Computed values

## tetragonal AgInSe2, Tl_In, 1 in 8
HSE06 hybrid DFT results
calculated largest spacing between adjacent energy levels near the Fermi level: 0.772 eV
calculated HOMO-LUMO gap: 0.772 eV
experimental value: undoped AgInSe2 (chalcopyrite, I-42d): band gap = 1.22 eV (13 K, optical absorption)

## ScSb5Se6Te3, P_Te (site 3 of 3) in a sheet, 1 in 9
HSE06 hybrid DFT results
calculated largest spacing between adjacent energy levels near the Fermi level: 1.256 eV
calculated HOMO-LUMO gap: 0.000 eV

## Pb4S3Se [R-3m], neutral Se-on-S antisite (site 2 of 2), 32-atom cell
DSH results
calculated largest spacing between adjacent energy levels near the Fermi level: 0.622 eV
calculated HOMO-LUMO gap: 0.622 eV

## Ba3SrTa2O9 [P63/m], S substituting for O (5-fold site), 1 in 18
HSE06 hybrid DFT results
calculated largest spacing between adjacent energy levels near the Fermi level: 4.293 eV
calculated HOMO-LUMO gap: 4.293 eV

## CaPb2O2Cl2, V_O⁰ in a sheet, 35-atom cell
r²SCAN+rVV10 results
calculated largest spacing between adjacent energy levels near the Fermi level: 1.811 eV
calculated HOMO-LUMO gap: 1.811 eV

## Cd3Hg3SeTe5 [Pmm2]
TPSSh results
calculated largest spacing between adjacent energy levels near the Fermi level: 0.511 eV
calculated HOMO-LUMO gap: 0.511 eV

## TlSe-type KInS2 [I4/mcm, No. 140]
r²SCAN+rVV10 results
calculated largest spacing between adjacent energy levels near the Fermi level: 2.711 eV
calculated HOMO-LUMO gap: 2.711 eV

## huanzalaite (MgWO4), Mn_W, 1 in 4
r²SCAN-L results
remark: doubtful
calculated largest spacing between adjacent energy levels near the Fermi level: 0.927 eV
experimental value: MgWO4 (P2/c): optical gap = 4.17 eV (at an unstated temperature, by ultraviolet–visible spectroscopy, on a sample made by solid-state reaction)

## ordered Cd0.8Zn0.2S0.8Se0.2 [Cm, No. 8]
DFT (PBEsol) results
calculated largest spacing between adjacent energy levels near the Fermi level: 1.012 eV
calculated HOMO-LUMO gap: 1.012 eV

## M-type LuTaO4 [C2/c], Hf substituting for Lu, 1 in 4
DFT (PBEsol) results
remark: doubtful: the moment doesn't fit the electron count, so bands are partly filled on this k-mesh
calculated largest spacing between adjacent energy levels near the Fermi level: 3.486 eV
calculated HOMO-LUMO gap: 0.000 eV

## ordered CdIn1.5Al0.5O4 [R-3m, No. 166], Sn_In, 1 in 6
HSE06 hybrid DFT results
calculated largest spacing between adjacent energy levels near the Fermi level: 2.196 eV
calculated HOMO-LUMO gap: 0.000 eV

## SiN2 [Pa-3]
DD-RSH-CAM results
calculated largest spacing between adjacent energy levels near the Fermi level: 7.497 eV
calculated HOMO-LUMO gap: 7.497 eV

## ordered Mg0.375Cd0.25Zn0.375O [Cm, No. 8], V_Mg⁰ (site 1 of 3), 32-atom cell
r2SCAN meta-GGA results
calculated largest spacing between adjacent energy levels near the Fermi level: 1.043 eV
calculated HOMO-LUMO gap: 0.088 eV

## ordered Sn0.5Ge0.5Se [P2_1/c, No. 14]
rVV10 results
calculated largest spacing between adjacent energy levels near the Fermi level: 0.726 eV
calculated HOMO-LUMO gap: 0.726 eV

## ordered BeSe0.5Te0.5 [P-4m2, No. 115], O_i⁰, 32-atom cell
DD-RSH-CAM results
calculated largest spacing between adjacent energy levels near the Fermi level: 2.590 eV
calculated HOMO-LUMO gap: 2.590 eV

## t-Se
vdW-DF2 results
calculated largest spacing between adjacent energy levels near the Fermi level: 0.765 eV
calculated HOMO-LUMO gap: 0.765 eV
experimental value: band gap = 1.74 eV (hexagonal, 300 K)